According to r2SCAN+rVV10, ordered W0.5Mo0.5Te2 (P-6m2, no. 187) (pressurized to 1.5 GPa) (remark: without LO-TO splitting) has a highest zone-center phonon of 294 cm⁻¹.
At the DFT (PBEsol) level, NiAs2 (nickel diarsenide) (Fm-3m, no. 225) (+1.5% uniaxial deformation along [110], cell otherwise fixed) (remark: without LO-TO splitting) shows a highest zone-center phonon of 176 cm⁻¹.
According to DFT (PBEsol), ordered MgGe0.5Si0.5O3 (R3, no. 146) (remark: without LO-TO splitting) has a highest zone-center phonon of 729 cm⁻¹.
In the lab, CuCl (F-43m) shows a highest zone-centre phonon of 173 cm⁻¹ (single crystal, 80 K, Raman). According to DFT (PBEsol), zinc-blende cuprous chloride (F-43m, no. 216) (remark: without LO-TO splitting) has a highest zone-center phonon of 167 cm⁻¹.
At the MACE-MPA-0 (machine-learned potential) level, Pb2LaNbO6 (Pmm2, no. 25) (remark: without LO-TO splitting) shows a highest zone-center phonon of 826 cm⁻¹.
At the PET-OMat-S (machine-learned potential) level, In2AlSb3 (I-4m2, no. 119) (remark: without LO-TO splitting) shows a highest zone-center phonon of 293 cm⁻¹.
According to DFT (PBEsol), ordered MgS0.5Se0.5 (P-4m2, no. 115) (biaxial ε_∥ = +1%, (001) plane) (remark: without LO-TO splitting) has a highest zone-center phonon of 319 cm⁻¹.
According to SevenNet-0 (machine-learned potential), TaSi5C4Ge2 (P3m1, no. 156) (remark: without LO-TO splitting) has a highest zone-center phonon of 822 cm⁻¹.
According to PET-MAD-S 1.6 (machine-learned potential), Y2Sc4InN7 (R3m, no. 160) (remark: without LO-TO splitting) has a highest zone-center phonon of 633 cm⁻¹.
According to DFT (PBEsol), Ti2SiGe (P-6m2) (-1.6% biaxial strain in the (0001) plane) (remark: without LO-TO splitting) has a highest zone-center phonon of 418 cm⁻¹.
In experiments on unstrained CdCO3 (R-3c), the highest zone-centre phonon is 1393 cm⁻¹ (powder, Raman at ambient conditions). According to DFT (PBE), otavite (CdCO3) (R-3c) (-3.6% biaxial strain in the (10-10) plane) (remark: without LO-TO splitting) has a highest zone-center phonon of 1376 cm⁻¹.
At the EAM (force field) level, FeCo2Ni (P4/mmm, no. 123) (remark: without LO-TO splitting) shows a highest zone-center phonon of 310 cm⁻¹.